Calculated properties

1. Zr2MoO6F2 (space group Cmm2): hybrid DFT (HSE06) calculated least direct gap 3.01 eV
2. BiGeSBr3 (space group P3m1): hybrid DFT (HSE06) calculated least direct gap 2.40 eV
3. rhombohedral BiI3: hybrid DFT (HSE06) calculated least direct gap 3.13 eV; vs measured: smallest direct gap 1.96 eV (single crystal, spectroscopic ellipsometry)
4. Ba3SbN (space group R3m): hybrid DFT (HSE06) calculated least direct gap 0.94 eV